Simulation summary

We ran vdW-DF2 on alpha-Sr3(PO4)2 (R-3m) and found that its C33 is 174 GPa, its C44 is 37.5 GPa and its C66 is 38.6 GPa.

We ran hybrid DFT (HSE06) on rock-salt CsF and found that its calculated smallest valence-to-conduction band separation at the same k-point is 7.52 eV.

As measured, RbSc(SeO3)2 (P63mc) has an optical gap of 4.9 eV (298 K, UV-vis diffuse reflectance). When RbSc(SeO3)2 (P63mc) is calculated with r2SCAN+rVV10, the calculated smallest valence-to-conduction band separation at the same k-point is 4.66 eV.

In experiments on MnP4 (P-1), a = 5.861, b = 5.104, c = 5.836 Å (diffraction, on the paper's own axes). When 2-MnP4 is calculated with RPBE, the length of lattice vector a is 5.141 Å, the unit-cell parameter b is 5.874 Å, the lattice parameter c is 5.903 Å, the interaxial angle alpha is 107.29 deg, the crystallographic angle β is 115.82 deg and the lattice angle γ is 93.71 deg.

Experimentally, YbCl2 (Pbca) has a volume of 25.61 Å³/atom (diffraction). When orthorhombic YbCl2 (Pbca) is calculated with vdW-DF2, the atomic volume is 27.0 Å^3/atom.

In the lab, Co (P63/mmc) shows a C33 of 358.1 GPa (hcp, single crystal, 298 K, adiabatic), a C44 of 75.3 GPa (hexagonal, single crystal, 298 K, adiabatic) and a C66 of 71 GPa (hexagonal, single crystal). When hcp Co (P63/mmc) is calculated with vdW-DF3-opt2, the C33 is 440 GPa, the C44 is 104 GPa and the C66 is 105 GPa.

Measurements on Fe3Al (Fm-3m) find an ordered moment of 2.14 μB (D03, for Fe, the other Fe site, not Fe1). We ran OFR2 on cubic Fe3Al (Fm-3m) and found that its spin moment at the Fe site is 2.42 μ_B.

As measured, BiTaO4 (phase not stated) has a band gap of 2.6 eV. When orthorhombic BiTaO4 is calculated with r2SCAN0, the calculated bandgap is 5.61 eV.

We ran DFT (r2SCAN) on scheelite-type BaMoO4 (I41/a) and found that its highest Γ phonon frequency (with NAC) is 912 cm⁻¹.

Measurements on Be2B (Fm-3m) find a = 4.663 Å (anti-fluorite, 298 K). When antifluorite Be2B (Fm-3m) is calculated with AM05, the length of lattice vector a is 4.555 Å.

When rock-salt BaTe (Fm-3m) (based on the r²SCAN-rVV10 crystal structure) is calculated with QSGW, the calculated smallest valence-to-conduction band separation at the same k-point is 3.93 eV.

As measured, CuP2 (P21/c) has a volume of 16.14 Å³/atom (diffraction). We ran DFT-PBE on monoclinic CuP2 (P21/c) and found that its atomic volume is 16.3 Å^3/atom.

When inyoite (CaB3O3(OH)5·4H2O) is calculated with revPBE (remark: it relaxed far from the starting structure), the atomic volume is 9.5 Å^3/atom.

We ran hybrid DFT (HSE06) on rhombohedral WCl6 (R-3) and found that its calculated smallest valence-to-conduction band separation at the same k-point is 2.99 eV.

When AlSb (F-43m) is measured, the highest zone-centre phonon is 319 cm⁻¹ (infrared reststrahlen reflectivity). When cubic AlSb (F-43m) is calculated with AM05 (remark: without LO-TO splitting), the highest-frequency Γ mode without LO–TO splitting is 310 cm⁻¹.

Measurements on CsPbI3 (Pnma) find a = 10.434, b = 4.79, c = 17.761 Å (293 K, diffraction, on the paper's own axes). We ran BLYP on gamma-CsPbI3 (Pnma) and found that its length of lattice vector a is 9.338 Å, its unit-cell parameter b is 12.939 Å and its lattice parameter c is 9.030 Å.

As measured, CdGeP2 (I-42d) has an electronic permittivity of 9.85 (chalcopyrite). When chalcopyrite CdGeP2 is calculated with PBE+D3, the high-frequency dielectric constant ε∞ is 12.4.

When D022 VNi3 is calculated with r2SCAN-L, the ΔHf is -0.23 eV atom⁻¹.

In experiments on AuSn4 (Aea2), the volume is 24.84 Å³/atom (diffraction). We ran r2SCAN+D4 on η-AuSn4 (Ccce) and found that its atomic volume is 25.1 Å^3/atom.

We ran DFT-PBE on tetragonal Na3MoO4Cl (P4/nmm) and found that its calculated bandgap is 4.31 eV.

When MgI2 (P-3m1) is measured, the formation enthalpy is -364 kJ/mol (trigonal). When CdI2-type MgI2 is calculated with r2SCAN+D4, the ΔHf is -1.24 eV atom⁻¹.

When Tl4Ta2S11 (P-1) is calculated with revPBE+D3 (remark: D3 may have made this false; it relaxed far from the starting structure), the ΔHf is -0.61 eV atom⁻¹.

When orthorhombic BaLa2In2S7 (Pbam) is calculated with DFT (LDA), the calculated smallest valence-to-conduction band separation at the same k-point is 1.03 eV.

As measured, CaF2 (Fm-3m) has a C44 of 34.7 GPa (fluorite, single crystal, 293 K, ultrasonic) and a C66 of 33.8 GPa (fluorite, single crystal). We ran BLYP on alpha-CaF2 and found that its C33 is 151 GPa, its C44 is 27.8 GPa and its C66 is 27.8 GPa.

When cubic Laves phase LuAl2 (Fd-3m) is calculated with LAK, the ΔHf is -0.53 eV atom⁻¹.

When alpha-ZrSi (Pnma) is calculated with DFT (r2SCAN), the cohesive energy is 6.15 eV atom⁻¹.

Measurements on CoCr2O4 (Fd-3m) find a formation enthalpy of -1437.5 kJ/mol (298.15 K). We ran DFT (r2SCAN) on cochromite (CoCr2O4) and found that its ΔHf is -2.13 eV atom⁻¹.

We ran PBE0 on L12 PdCu3 and found that its ΔHf is -0.16 eV atom⁻¹.

In experiments on Rb(H2SeO3)(HSeO3) (P212121), a = 5.899, b = 6.243, c = 17.909 Å (diffraction, on the paper's own axes). We ran DFT-PBEsol on orthorhombic Rb(H2SeO3)(HSeO3) (P212121) and found that its length of lattice vector a is 5.915 Å, its unit-cell parameter b is 6.256 Å and its lattice parameter c is 17.748 Å.

Measurements on CuGaSe2 (I-42d) find a volume of 21.76 Å³/atom (293 K, diffraction). When chalcopyrite CuGaSe2 is calculated with r2SCAN-L, the atomic volume is 22.1 Å^3/atom.

Measurements on Ti4Ni2O (phase not stated) find a Young's modulus of 261.9 GPa (reaction phase in brazed joint, nanoindentation). We ran r2SCAN+D4 on eta-carbide-type Ti4Ni2O and found that its isotropic modulus of rigidity is 102 GPa, its polycrystalline Young's modulus E is 255 GPa, its ν (polycrystalline) is 0.257, its C11 is 307 GPa, its C12 is 109 GPa and its C13 is 109 GPa.

Experiment gives Rh (Fm-3m) a shear modulus of 153 GPa, a Young's modulus of 370 GPa, a Poisson's ratio of 0.27, a C11 of 413 GPa (fcc, 300 K) and a C12 of 194 GPa (fcc, 300 K). When Rh (Fm-3m) is calculated with PBE0, the isotropic modulus of rigidity is 181 GPa, the polycrystalline Young's modulus E is 450 GPa, the ν (polycrystalline) is 0.245, the C11 is 479 GPa, the C12 is 202 GPa and the C13 is 202 GPa.